Calculated properties

Compound & Space group & System & Functional & Remark & Result & observed \\
\hline
SiSn & Imm2, No. 44 & V$_{Si}^{0}$ center (site 1 of 3), 30-atom cell & DFT-PBE & - & theoretical ε(lowest unoccupied) − ε(highest occupied) 0.000 eV & - \\
InGaAlN$_{3}$ & P3m1, No. 156 & V$_{N}^{0}$ center (next to 3 Ga and 1 In), 24-atom cell & DFT (LDA) & doubtful & net spin magnetic moment per cell 0.000 μ_B; maximum local spin moment 0.000 μ_B & - \\
Ti2GaAl & Cmmm & - & DFT (r2SCAN) & - & DOS near E$_{F}$ (about ±0.4 eV) 0.731 states/eV per atom & - \\
PtS2 & P-3m1 & sheet, 1 layer & optB88-vdW & - & energy of cleavage 0.42 J/m^2 & - \\
NiAs-type MnSb & - & (10$\bar{1}$0) surface plane, 7.1 Å film & DFT-PBE & - & magnetic moment 1.72 Bohr magnetons per atom & - \\
Ga$_{3}$TeSe$_{2}$ & Cm, No. 8 & - & PBE0@PBE & - & theoretical min. direct gap 1.814 eV & - \\
quartz-type GeO$_{2}$ & - & (0001) surface plane, 7.6 Å film & DFT (r2SCAN) & - & avg. NN distance r$_{NN}$ 1.753 Å; distance between the top and bottom atomic planes of the slab 5.542 Å; shortest nearest-neighbor distance 1.724 Å & - \\
Hf$_{2}$V$_{2}$GeSi & P4mm, No. 99 & - & optB86b-vdW & - & DOS near E$_{F}$ (about ±0.4 eV) 0.464 states/eV per atom & - \\
PdZrWS$_{6}$ & Cm, No. 8 & - & PBE+D3(BJ) & - & mean interlayer distance 5.570 Å & - \\
ScAlGa6O12 & P1 & - & DFT-PBE & - & theoretical density 5.107 g/cm3; avg. NN distance r$_{NN}$ 1.881 Å; lattice parameter a 6.210 Å; b 6.387 Å; c lattice constant 6.705 Å; Sc–neighbour distance averaged over the 4 closest atoms 1.976 Å & - \\
Ru$_{3}$Cu & P$\bar{6}$m2, No. 187 & (11$\bar{2}$0) surface plane, 5.4 Å film & PET-OMAD-S (machine-learned potential) & - & surface energy 3.11 J/m^2 & - \\
MgZnGe$_{2}$O$_{6}$ & R3, No. 146 & Ge$_{Mg}^{0}$ center, 40-atom cell & HSE06@PBE & - & theoretical largest E$_{g}$ near the Fermi energy 2.631 eV; theoretical ε(lowest unoccupied) − ε(highest occupied) 2.396 eV & - \\
Se & P3$_{1}$21, No. 152 & under -0.8% of biaxial strain in the (0001) plane & DFT-PBE & - & lattice parameter a 4.029 Å; c lattice constant 5.280 Å & unstrained Se (γ, P3121): a = 4.36, c = 4.96 Å \\
WC-type NbN & - & V$_{N}^{0}$ center, 36-atom cell, N-rich & DFT (r2SCAN) & - & defect formation energy 4.77 eV & - \\
SiP & - & two-dimensional structure & DFT (LDA) & - & EA 4.29 eV & - \\
SnS2 & - & neutral Sn vacancy in a sheet, 36-atom cell & DFT-PBE & - & theoretical largest E$_{g}$ near the Fermi energy 0.832 eV; theoretical ε(lowest unoccupied) − ε(highest occupied) 0.832 eV & - \\
Al$_{2}$AsSb & Pmn2$_{1}$, No. 31 & Si$_{As}$ center, 1 in 8 & DFT-PBEsol & - & lattice parameter a 4.175 Å; b 8.388 Å; c lattice constant 5.923 Å; doped-site bond distance d$_{avg}$, averaged over the 4 nearest neighbours 2.436 Å; volume change per atom -0.059 % & - \\
Sn$_{2}$GeSe$_{6}$ & C2/m, No. 12 & two-dimensional structure, 2 layers & HSE06@PBE & - & valence band maximum below the vacuum level 6.25 eV & - \\
SnGeSb$_{2}$Te$_{5}$ & Cm, No. 8 & (010) surface plane, 6.2 Å film & DFT (LDA) & - & EA 3.90 eV & - \\
skippenite (Bi2Se2Te) & R-3m & sheet, 3 layers & HSE06@PBE & - & EA 4.62 eV & - \\
PbCdSe$_{2}$ & Pmn2$_{1}$, No. 31 & - & PBE+D3(BJ) & - & theoretical bandgap energy 0.68 eV & - \\
CuAl2SiN4 & P-6m2 & (11-20) surface, 6.3 Å film & DFT-PBE & doubtful: it includes the strain energy of another functional's geometry & surface energy 1.53 J/m^2 & - \\
SnGe & R-3m & (0001) surface, 21.2 Å film, hydrogen-capped & RPBE & - & valence band maximum below the vacuum level 4.33 eV & - \\
CdZnSe$_{2}$ & R3m, No. 160 & (11$\bar{2}$0) surface plane, 8.4 Å film & revPBE+D3(BJ) & - & EA 3.92 eV & - \\
SnGeS$_{2}$Se$_{2}$ & P2$_{1}$/m, No. 11 & - & DFT (r2SCAN) & doubtful: it includes the strain energy of another functional's geometry & formation energy per atom -0.29 eV per atom & - \\
Al3P2As & P3m1 & (11-20) surface, 3.9 Å film & DFT-PBEsol & - & EA 3.84 eV & - \\
MgHf$_{2}$N$_{3}$I & P4/mmm, No. 123 & (110) surface plane, 11.2 Å film & DFT-PBEsol & - & theoretical bandgap energy 0.00 eV & - \\
w-BN & P6$_{3}$mc, No. 186 & (11$\bar{2}$0) surface plane, 6.4 Å film & DFT-PBE & - & EA 2.87 eV & BN (cubic, F-43m): electron affinity = -0.3 eV \\
Sc2PBr3 & P4/mmm & neutral Br vacancy (4-fold site), 24-atom cell, from the pure elements & DFT-PBE & - & defect formation energy 3.61 eV & - \\
Rb2PtI6 & Fm-3m & - & hybrid DFT (HSE06) & - & theoretical largest E$_{g}$ near the Fermi energy 1.069 eV; theoretical ε(lowest unoccupied) − ε(highest occupied) 1.069 eV & band gap = 1.33 eV (powder) \\
GaAl$_{7}$P$_{8}$ & Pm, No. 6 & - & DFT (LDA) & - & theoretical largest E$_{g}$ near the Fermi energy 1.676 eV; theoretical ε(lowest unoccupied) − ε(highest occupied) 1.676 eV & - \\
alpha-Ti & P63/mmc & - & DFT (r2SCAN) & - & DOS near E$_{F}$ (about ±0.4 eV) 1.068 states/eV per atom & - \\